Relaxed structures from a DFT study of Ba on Si's site in ZrSiO4 (I41/amd)

They can include metastable forms and reference structures, such as a clean host or a free molecule. Learned potentials proposed many of the starting structures, and made any amorphous part.

A periodic cell (BaO168Si41Zr42, charge +1, atomic moments summing to 0.9 μB), relaxed in r2SCAN:
252
Lattice="-13.2452 0 5.988 -6.6226 -13.2452 0 3.3113 3.3113 14.9701" pbc="T T T"
O -4.583 -8.244 0.334
Si -3.326 -4.947 0.748
O -6.618 -12.864 0.876
O -9.938 -12.8 1.837
O -3.34 -6.175 1.82
O -3.318 -3.734 1.825
Ba -6.441 -10.8 2.064
Si -6.625 -4.762 2.292
Zr -3.298 -1.63 2.252
O -7.802 -8.257 2.659
O -5.423 -8.201 2.673
O -5.397 -1.608 2.682
O -1.223 -1.628 2.671
O -12.028 -11.54 3.325
O -7.846 -4.88 3.336
O -5.403 -4.882 3.334
O -7.914 -11.716 3.6
Zr -3.301 -4.944 3.748
Zr -9.888 -11.605 3.817
Si -6.62 -8.206 3.798
Zr -9.949 -4.948 3.752
Si -6.618 -1.613 3.751
O -9.925 -9.48 4.165
O -9.903 -7.05 4.171
O -3.32 -7.057 4.16
O -9.931 -2.863 4.163
O -3.306 -2.875 4.176
O -3.345 -0.443 4.199
O -13.265 -9.491 4.823
O -6.604 -9.492 4.771
O -13.255 -7.069 4.823
O -6.64 -7.003 4.847
O -6.622 -2.839 4.822
O -6.63 -0.406 4.83
O -0.04 -0.496 4.902
Zr -13.254 -11.576 5.24
Si -9.926 -8.271 5.247
Si -9.935 -1.648 5.239
Zr -6.748 -11.654 5.322
Zr -13.251 -4.994 5.267
Zr -6.627 -4.913 5.274
Si -3.323 -1.664 5.258
O -17.82 -11.567 5.655
O -15.361 -11.561 5.678
O -11.205 -11.574 5.7
O -11.153 -4.98 5.666
O -4.533 -4.964 5.665
O -2.091 -4.967 5.661
O -8.715 -4.949 5.675
O -8.781 -11.562 5.811
O -15.377 -8.3 6.328
O -11.152 -8.266 6.313
O -8.708 -8.284 6.324
O -4.538 -8.274 6.304
O -11.153 -1.666 6.307
O -4.544 -1.667 6.328
O -2.111 -1.667 6.339
O -8.717 -1.639 6.315
Si -16.591 -11.591 6.726
Zr -13.24 -8.278 6.735
Si -9.938 -4.961 6.741
Si -3.31 -4.967 6.729
Zr -13.252 -1.612 6.711
Si -10.027 -11.574 6.809
Zr -6.625 -8.27 6.771
Zr -6.629 -1.636 6.75
O -13.234 -10.356 7.169
O -6.657 -10.354 7.183
O -13.26 -6.206 7.175
O -6.625 -6.175 7.178
O -13.245 -3.761 7.166
O -6.623 -3.736 7.171
O -6.617 0.445 7.172
O -0.046 0.422 7.209
O -16.712 -10.377 7.823
O -9.929 -6.18 7.813
O -3.313 -6.19 7.798
O -3.318 -3.754 7.809
O -9.942 -3.742 7.814
O -9.943 0.45 7.817
O -10.008 -10.35 7.868
O -3.381 0.442 7.859
Si -13.2 -11.578 8.23
Si -6.639 -11.58 8.247
Zr -3.306 -8.285 8.21
Zr -16.521 -8.248 8.24
Si -13.248 -4.97 8.235
Si -6.625 -4.956 8.247
Zr -9.949 -1.657 8.239
Zr -3.321 -1.648 8.241
Zr -9.934 -8.264 8.254
O -14.466 -8.291 8.662
O -12.026 -8.268 8.66
O -7.838 -8.257 8.671
O -5.401 -8.257 8.66
O -7.848 -1.655 8.658
O -1.228 -1.676 8.667
O -12.025 -1.607 8.676
O -5.412 -1.646 8.666
O -14.42 -11.562 9.293
O -12.009 -11.583 9.329
O -14.472 -4.981 9.304
O -12.027 -4.983 9.306
O -7.843 -4.952 9.318
O -5.402 -4.962 9.315
O -1.229 1.672 9.322
O 1.219 1.665 9.289
O -18.473 -11.835 9.748
Si -13.239 -8.277 9.733
Si -6.617 -8.265 9.742
Zr -9.939 -4.96 9.73
Zr -3.305 -4.959 9.687
Si -0.003 -1.656 9.73
Si -13.255 -1.642 9.737
Si -6.632 -1.647 9.734
Zr -16.43 -11.611 9.761
Zr -9.927 -11.572 9.759
O -16.558 -9.497 10.147
O -3.275 -7.058 10.147
O -3.337 -2.865 10.146
O -9.918 -9.477 10.18
O -9.927 -7.043 10.16
O -9.942 -2.879 10.159
O -9.854 -0.447 10.17
O -3.301 -0.421 10.172
O -13.24 -9.497 10.803
O -6.622 -9.491 10.803
O -13.251 -7.06 10.801
O -6.614 -7.047 10.82
O -13.25 -2.895 10.78
O -6.622 -2.865 10.809
O -6.631 -0.424 10.806
O -0.016 -0.436 10.8
Zr -13.207 -11.582 11.237
Si -16.559 -8.278 11.223
Si -9.923 -8.254 11.241
Si -3.3 -8.32 11.158
Zr -13.24 -4.964 11.217
Zr -6.627 -4.954 11.235
Si -9.923 -1.664 11.236
Si -3.314 -1.648 11.221
Zr 0.002 1.657 11.218
O -11.147 -4.962 11.649
O -2.069 -4.841 11.575
O -17.818 -11.582 11.728
O -15.323 -11.596 11.652
O -8.703 -4.97 11.661
O -4.524 -4.941 11.655
O -4.518 1.691 11.664
O -2.081 1.689 11.661
O -4.526 -8.322 12.23
O -15.339 -8.276 12.293
O -11.146 -8.254 12.306
O -8.704 -8.242 12.316
O -11.146 -1.655 12.304
O -8.707 -1.673 12.314
O -2.102 -1.662 12.306
O -4.527 -1.637 12.306
Si -3.264 -4.86 12.639
Zr -13.235 -8.27 12.72
Zr -6.627 -8.274 12.733
Si -9.93 -4.959 12.72
Zr -13.252 -1.674 12.73
Zr 0.008 -1.652 12.72
Zr -6.631 -1.646 12.726
Si -9.917 1.643 12.727
Si -3.295 1.718 12.726
O -13.225 -10.363 13.14
O -6.609 -10.376 13.13
O -13.238 -6.189 13.138
O -13.235 -3.754 13.136
O -6.633 -3.735 13.148
O -6.6 0.446 13.149
O -0.013 0.434 13.146
O -6.542 -6.172 13.186
O -2.883 -6.303 13.422
O -16.542 -10.373 13.772
O -9.921 -10.316 13.799
O -9.931 -6.172 13.798
O -3.329 -3.76 13.816
O -9.927 -3.745 13.796
O -9.907 0.425 13.796
O -3.303 0.494 13.787
Zr -3.311 -8.585 14.023
Zr -9.925 -8.237 14.234
Si -13.236 -4.972 14.207
Si -6.603 -4.936 14.24
Zr -9.934 -1.671 14.223
Zr -3.314 -1.519 14.183
Si -6.603 1.669 14.219
Si -0.002 1.658 14.215
O -5.394 -8.369 14.602
O -14.461 -8.289 14.638
O -12.02 -8.25 14.641
O -12.027 -1.661 14.647
O -7.826 -8.237 14.673
O -3.541 -6.455 14.71
O -7.828 -1.658 14.65
O -5.386 -1.639 14.653
O -1.244 -1.632 14.652
O -14.459 -4.971 15.268
O -12.022 -4.967 15.287
O -7.831 -4.988 15.306
O -5.408 -4.794 15.341
O 1.214 1.637 15.283
O -7.829 1.672 15.275
O -5.385 1.676 15.29
O -1.221 1.689 15.288
Si -13.24 -8.273 15.71
Si -6.579 -8.289 15.72
Zr -9.933 -4.959 15.707
Si -6.612 -1.645 15.725
Zr -9.928 1.623 15.679
Zr -3.299 1.754 15.727
Zr -3.329 -4.565 15.794
O -16.589 -9.526 16.075
O -9.926 -2.895 16.141
O -3.313 -2.647 16.149
O -9.931 -0.471 16.124
O -9.934 -9.444 16.152
O -9.943 -7.024 16.151
O -3.313 -0.291 16.151
O -13.201 -9.497 16.775
O -13.266 -7.055 16.789
O -6.429 -7.043 16.765
O -13.235 -2.874 16.793
O -6.615 -2.855 16.814
O -6.606 -0.421 16.787
Si -9.929 -8.234 17.233
Zr -13.221 -4.956 17.197
Zr -6.655 -4.953 17.228
Si -9.934 -1.679 17.214
Zr -6.609 1.666 17.204
O -11.153 -4.96 17.64
O -11.156 1.53 17.572
O -8.704 1.548 17.573
O -8.715 -4.968 17.651
O -4.528 1.705 17.653
O -15.306 -8.468 18.183
O -11.163 -8.254 18.292
O -11.158 -1.682 18.28
O -8.712 -1.681 18.282
Si -9.931 1.466 18.619
Zr -13.239 -8.274 18.692
Si -9.941 -4.969 18.716
O -13.267 -6.179 19.129
O -13.266 -3.743 19.147
O -6.639 2.887 19.138
O -9.954 2.71 19.622
O -9.925 0.331 19.756
Si -13.283 -4.966 20.213
O -12.044 -1.665 20.634

A periodic cell (BaO168Si41Zr42, charge +3, atomic moments summing to 0.9 μB), relaxed in r2SCAN with forces of up to 0.11 eV/Å left:
252
Lattice="-13.2452 0 5.988 -6.6226 -13.2452 0 3.3113 3.3113 14.9701" pbc="T T T"
O -4.593 -8.262 0.34
Si -3.322 -4.955 0.742
O -6.701 -12.85 0.956
O -3.337 -6.178 1.818
O -3.308 -3.737 1.814
O -9.968 -12.809 1.852
Ba -6.237 -10.724 2.085
Zr -3.312 -1.651 2.249
Si -6.621 -4.749 2.295
O -7.797 -8.276 2.64
O -1.22 -1.663 2.639
O -5.42 -8.176 2.679
O -5.394 -1.6 2.688
O -12.042 -11.546 3.322
O -7.842 -4.876 3.338
O -5.398 -4.879 3.334
O -7.867 -11.851 3.484
Zr -3.302 -4.949 3.748
Zr -10.001 -11.604 3.797
Si -6.63 -8.205 3.792
Zr -9.943 -4.95 3.753
Si -6.621 -1.612 3.751
O -9.905 -9.501 4.156
O -9.899 -7.066 4.16
O -3.312 -7.062 4.157
O -9.939 -2.861 4.171
O -3.305 -2.865 4.164
O -3.3 -0.427 4.195
O -6.632 -9.546 4.704
O -13.266 -9.514 4.817
O -13.254 -7.093 4.816
O -6.625 -2.836 4.823
O -0.121 -0.456 4.85
O -6.635 -0.4 4.826
O -6.649 -7.024 4.857
Si -9.918 -8.283 5.24
Zr -13.248 -5.036 5.239
Si -9.94 -1.641 5.24
Zr -13.276 -11.585 5.253
Zr -6.626 -4.914 5.271
Si -3.311 -1.661 5.255
Zr -6.685 -11.639 5.374
O -15.399 -11.569 5.66
O -11.192 -11.581 5.685
O -8.766 -11.552 5.715
O -11.158 -4.988 5.663
O -8.717 -4.956 5.67
O -4.53 -4.964 5.658
O -2.09 -4.957 5.653
O -17.908 -11.631 5.761
O -15.379 -8.312 6.326
O -11.147 -8.285 6.299
O -8.699 -8.295 6.314
O -4.548 -8.296 6.29
O -4.539 -1.651 6.314
O -2.101 -1.679 6.334
O -11.171 -1.637 6.308
O -8.728 -1.635 6.321
Si -16.593 -11.613 6.738
Zr -13.237 -8.297 6.726
Si -9.939 -4.97 6.737
Si -3.308 -4.964 6.725
Zr -13.249 -1.774 6.708
Zr -6.624 -1.643 6.747
Si -9.982 -11.576 6.774
Zr -6.627 -8.253 6.782
O -13.233 -10.371 7.158
O -6.646 -10.356 7.185
O -13.26 -6.228 7.164
O -6.621 -6.174 7.177
O -13.238 -3.798 7.167
O -6.62 -3.737 7.165
O -6.616 0.444 7.162
O -0.035 0.429 7.201
O -16.71 -10.388 7.824
O -9.962 -10.357 7.838
O -9.929 -6.188 7.809
O -3.31 -6.19 7.789
O -3.316 -3.75 7.806
O -9.955 -3.745 7.805
O -9.93 0.442 7.836
O -3.325 0.441 7.825
Si -13.174 -11.587 8.227
Zr -9.931 -8.271 8.245
Zr -3.3 -8.283 8.199
Zr -16.508 -8.237 8.239
Si -13.246 -5.014 8.241
Si -6.622 -4.953 8.247
Zr -9.93 -1.672 8.248
Zr -3.314 -1.647 8.237
Si -6.617 -11.58 8.257
O -12.022 -8.284 8.649
O -14.46 -8.301 8.656
O -7.833 -8.259 8.665
O -5.398 -8.257 8.658
O -7.839 -1.659 8.656
O -1.218 -1.675 8.663
O -12.037 -1.588 8.654
O -5.404 -1.641 8.659
O -14.391 -11.567 9.292
O -11.979 -11.59 9.313
O -14.47 -4.988 9.301
O -12.025 -4.997 9.304
O -5.402 -4.961 9.315
O -7.842 -4.95 9.315
O -1.205 1.667 9.327
O 1.241 1.654 9.294
Zr -9.903 -11.576 9.745
Si -13.232 -8.286 9.729
Si -6.614 -8.266 9.741
Zr -9.933 -4.97 9.729
Zr -3.306 -4.953 9.68
Si 0.005 -1.661 9.73
Si -13.264 -1.641 9.722
Si -6.62 -1.648 9.733
O -18.431 -11.853 9.815
Zr -16.375 -11.624 9.758
O -16.563 -9.509 10.139
O -3.276 -7.054 10.135
O -3.328 -2.865 10.148
O -9.913 -9.484 10.167
O -9.927 -7.05 10.155
O -9.951 -2.881 10.155
O -9.834 -0.452 10.172
O -3.295 -0.42 10.159
O -13.233 -9.504 10.8
O -6.617 -9.492 10.803
O -13.246 -7.064 10.794
O -6.618 -7.053 10.823
O -13.231 -2.875 10.78
O -6.614 -2.865 10.809
O -6.624 -0.425 10.805
O 0 -0.442 10.804
Si -3.3 -8.313 11.137
Si -16.561 -8.288 11.216
Si -9.926 -8.262 11.232
Zr -13.237 -4.969 11.218
Zr -6.625 -4.955 11.231
Si -9.923 -1.669 11.238
Si -3.31 -1.643 11.216
Zr 0.016 1.648 11.224
Zr -6.559 1.658 11.241
O -15.314 -11.602 11.647
O -11.145 -4.966 11.644
O -2.071 -4.865 11.585
O -8.7 -4.976 11.659
O -4.525 -4.947 11.653
O -4.502 1.692 11.658
O -2.065 1.687 11.658
O -17.82 -11.572 11.793
O -4.526 -8.315 12.219
O -15.343 -8.286 12.287
O -11.142 -8.261 12.304
O -8.703 -8.25 12.309
O -8.713 -1.689 12.319
O -2.097 -1.653 12.302
O -11.159 -1.626 12.29
O -4.522 -1.63 12.304
Si -3.272 -4.859 12.639
Zr -13.234 -8.274 12.712
Zr -6.648 -8.277 12.719
Si -9.929 -4.962 12.716
Zr -13.254 -1.687 12.736
Zr -6.629 -1.65 12.727
Zr 0.009 -1.662 12.719
Si -9.879 1.638 12.748
Si -3.28 1.722 12.72
O -13.221 -10.366 13.139
O -6.606 -10.371 13.133
O -13.238 -6.189 13.132
O -13.232 -3.756 13.134
O -6.634 -3.746 13.143
O -6.596 0.443 13.148
O -6.521 -6.193 13.198
O 0.001 0.431 13.151
O -2.915 -6.309 13.449
O -16.511 -10.376 13.785
O -9.903 -10.314 13.796
O -9.924 -6.174 13.796
O -3.329 -3.757 13.812
O -9.931 -3.748 13.792
O -9.874 0.42 13.809
O -3.291 0.501 13.786
Zr -3.331 -8.529 13.962
Zr -9.923 -8.236 14.227
Si -13.237 -4.975 14.207
Si -6.602 -4.944 14.236
Zr -9.928 -1.673 14.229
Zr -3.311 -1.509 14.178
Si -6.597 1.666 14.219
Si 0.006 1.659 14.213
O -14.457 -8.286 14.632
O -12.013 -8.254 14.637
O -12.022 -1.663 14.643
O -5.381 -1.637 14.65
O -1.238 -1.641 14.646
O -5.345 -8.434 14.656
O -7.797 -8.232 14.667
O -3.555 -6.469 14.748
O -7.824 -1.665 14.652
O -14.458 -4.972 15.271
O -12.02 -4.971 15.284
O -7.827 -5 15.308
O -5.409 -4.793 15.337
O -7.817 1.666 15.285
O -5.377 1.676 15.288
O -1.206 1.683 15.293
O 1.236 1.657 15.275
Si -13.236 -8.275 15.701
Si -6.569 -8.306 15.729
Zr -9.936 -4.959 15.704
Si -6.607 -1.645 15.724
Zr -9.911 1.619 15.699
Zr -3.298 1.755 15.72
Zr -3.339 -4.533 15.786
O -16.583 -9.526 16.073
O -9.927 -9.445 16.147
O -9.937 -7.027 16.147
O -9.923 -2.9 16.141
O -9.929 -0.47 16.138
O -3.316 -2.632 16.151
O -3.302 -0.281 16.151
O -13.203 -9.495 16.774
O -13.258 -7.06 16.786
O -6.409 -7.072 16.792
O -13.232 -2.879 16.794
O -6.604 -2.857 16.813
O -6.605 -0.424 16.792
Si -9.945 -8.236 17.221
Zr -13.224 -4.959 17.193
Zr -6.655 -4.944 17.219
Si -9.93 -1.685 17.215
Zr -6.603 1.659 17.203
O -11.157 -4.979 17.639
O -8.71 -4.989 17.649
O -11.144 1.563 17.604
O -8.697 1.569 17.596
O -4.528 1.708 17.652
O -15.314 -8.447 18.184
O -11.167 -8.258 18.289
O -11.151 -1.694 18.285
O -8.71 -1.692 18.286
Si -9.918 1.497 18.648
Zr -13.228 -8.282 18.665
Si -9.942 -4.992 18.708
O -13.296 -6.207 19.145
O -13.268 -3.762 19.146
O -6.646 2.896 19.142
O -9.924 2.724 19.692
O -9.923 0.332 19.769
Si -13.291 -4.982 20.217
O -12.034 -1.672 20.632

A periodic cell (BaO64Si15Zr16), relaxed in r2SCAN with forces of up to 0.35 eV/Å left:
96
Lattice="6.6226 -6.6226 5.988 6.6226 6.6226 5.988 -6.6226 -6.6226 5.988" pbc="T T T"
O -1.225 -1.624 2.668
O 1.224 -1.566 2.687
Si -0.01 -1.636 3.736
O 1.417 1.277 3.711
Zr 3.511 1.629 3.85
O 3.312 -2.872 4.172
O 3.389 -0.441 4.172
O -0.001 -2.893 4.78
O -0.038 -0.498 4.897
Zr 0.006 -4.967 5.234
Si 3.319 -1.655 5.237
O 4.477 -5.009 5.575
O -2.091 -4.97 5.664
O 2.081 -4.973 5.693
O -4.562 -4.917 5.721
O 4.592 1.655 5.71
O 2.118 1.66 5.777
O 2.099 -1.663 6.299
O 4.534 -1.587 6.301
Zr 6.602 -1.459 6.62
Si -3.291 -4.979 6.739
Si 3.338 -4.983 6.736
Zr 0.002 -1.694 6.708
Zr 6.612 5.07 6.684
O 6.511 -6.226 6.847
O 6.258 -3.555 6.76
Si 3.356 1.651 6.788
O 0.019 -6.199 7.146
O 0.011 -3.772 7.127
O 6.643 0.508 7.17
O 6.649 2.926 7.178
O -3.299 -6.184 7.82
O 3.349 -6.199 7.804
O -3.345 -3.776 7.85
O 3.408 -3.751 7.787
O 3.367 0.426 7.846
O 3.366 2.876 7.845
Zr -3.323 -8.279 8.228
Zr 3.33 -8.269 8.232
Si 0.078 -4.979 8.212
Ba 7.182 -4.424 8.23
Zr 3.317 -1.674 8.227
Si 6.617 1.728 8.249
O -1.222 -8.226 8.613
O 1.228 -8.231 8.617
O -1.227 -1.75 8.617
O 1.232 -1.747 8.6
O 7.82 -1.699 8.609
O 5.414 -1.65 8.64
O -1.143 -4.955 9.29
O 1.277 -4.947 9.282
O 5.396 1.665 9.313
O 7.824 1.663 9.334
O 5.37 -5.082 9.613
Si 0.002 -8.24 9.673
Si 0.012 -1.724 9.656
Si 6.619 -1.642 9.722
Zr 3.309 1.658 9.738
Zr 3.421 -4.986 9.779
Zr 9.9 1.653 9.751
O 3.322 -2.874 10.149
O 9.912 -0.471 10.137
O 3.307 -9.509 10.158
O 3.282 -7.073 10.176
O 9.91 -2.906 10.152
O 3.294 -0.433 10.165
O 0.017 -0.463 10.63
O 0.004 -9.48 10.682
O 6.68 -2.914 10.738
O 0.006 -7.004 10.75
O 0.007 -2.885 10.778
O 6.63 -0.442 10.796
Zr -0.061 -11.676 11.107
Si 3.293 -8.297 11.227
Zr 0.075 -4.897 11.223
Si 3.313 -1.662 11.224
Si 9.922 -1.68 11.221
Zr 6.543 -5.038 11.345
O 2.088 -4.963 11.67
O 4.512 -4.963 11.819
O 2.065 -8.309 12.294
O 4.502 -8.306 12.312
O 2.1 -1.653 12.298
O 4.543 -1.678 12.281
O 8.711 -1.668 12.293
O 11.146 -1.691 12.272
Zr 6.631 -1.664 12.71
Si 3.25 -4.962 12.792
O 6.616 -6.231 13.197
O 6.617 -3.743 13.168
O 3.219 -6.201 13.832
O 3.23 -3.742 13.848
Zr 3.329 -8.267 14.216
Si 6.621 -4.976 14.217
O 5.367 -4.986 15.24
O 7.851 -4.976 15.269

A periodic cell (BaO64Si15Zr16, charge -1, atomic moments summing to 0.9 μB), relaxed in r2SCAN with forces of up to 0.21 eV/Å left:
96
Lattice="6.6226 -6.6226 5.988 6.6226 6.6226 5.988 -6.6226 -6.6226 5.988" pbc="T T T"
O 1.199 -1.636 2.67
O -1.251 -1.535 2.706
Si -0.008 -1.635 3.746
Zr 3.128 1.633 3.788
O 3.296 -2.896 4.182
O 3.314 -0.459 4.192
O -0.03 -2.9 4.776
O 0.061 -0.498 4.903
Zr -0.045 -4.982 5.218
Si 3.309 -1.681 5.245
O -4.466 -5.08 5.572
O -2.098 -4.988 5.692
O 2.04 -5.011 5.652
O 4.519 -4.92 5.718
O 4.55 1.646 5.71
O 2.144 1.642 5.809
O 2.1 -1.694 6.327
O 4.526 -1.703 6.319
Zr 6.653 -1.628 6.604
Si -3.354 -4.996 6.744
Si 3.238 -4.991 6.708
O 7.083 -3.568 6.741
Zr -0.01 -1.691 6.717
Zr 6.621 5.059 6.672
Si 3.378 1.642 6.813
O 6.732 -6.262 6.862
O -0.076 -6.201 7.128
O -0.064 -3.776 7.125
O 6.627 0.447 7.162
O 6.617 2.881 7.175
O -3.381 -6.212 7.805
O 3.304 -6.185 7.808
O 3.219 -3.789 7.814
O -3.396 -3.748 7.769
O 3.376 0.404 7.853
O 3.367 2.862 7.871
Zr -3.363 -8.278 8.235
Zr 3.292 -8.31 8.235
Si -0.18 -4.987 8.198
Zr 3.286 -1.664 8.231
Si 6.627 1.665 8.235
Ba 5.868 -4.587 8.27
O -1.263 -8.216 8.586
O 1.195 -8.19 8.599
O 1.214 -1.778 8.63
O 5.411 -1.797 8.623
O -1.247 -1.742 8.598
O 7.84 -1.661 8.67
O -1.358 -4.967 9.281
O 1.032 -4.986 9.283
O 5.4 1.636 9.307
O 7.811 1.631 9.34
Si -0.041 -8.221 9.645
O 7.814 -5.05 9.594
Zr 2.996 -5.022 9.715
Si -0.03 -1.729 9.666
Si 6.619 -1.685 9.722
Zr 3.33 1.623 9.767
Zr 9.911 1.644 9.75
O 3.147 -7.099 10.111
O 3.276 -2.941 10.139
O 3.343 -0.508 10.134
O 3.305 -9.516 10.177
O 4.955 -5.233 10.208
O 9.909 -2.884 10.157
O 9.962 -0.442 10.185
O -0.07 -9.472 10.622
O -0.036 -0.469 10.638
O -0.033 -7.021 10.753
O -0.03 -2.914 10.773
O 6.591 -2.908 10.799
O 6.569 -0.461 10.779
Zr 0.076 -11.619 11.171
Si 3.294 -8.271 11.214
Si 3.301 -1.724 11.213
Si 9.927 -1.675 11.23
Zr -0.087 -4.944 11.252
Zr 6.713 -5.024 11.395
O 2.151 -4.995 11.652
O 2.107 -8.177 12.295
O 4.525 -8.232 12.265
O 4.755 -4.899 12.27
O 2.081 -1.71 12.267
O 4.507 -1.73 12.29
O 8.7 -1.659 12.29
O 11.13 -1.693 12.314
Zr 6.596 -1.675 12.698
Si 3.28 -4.971 12.836
O 6.753 -6.249 13.249
O 6.783 -3.722 13.235
O 3.171 -6.205 13.882
O 3.114 -3.747 13.884
Zr 3.278 -8.303 14.22
Si 6.637 -4.978 14.25
O 5.376 -4.973 15.263
O 7.871 -4.99 15.306
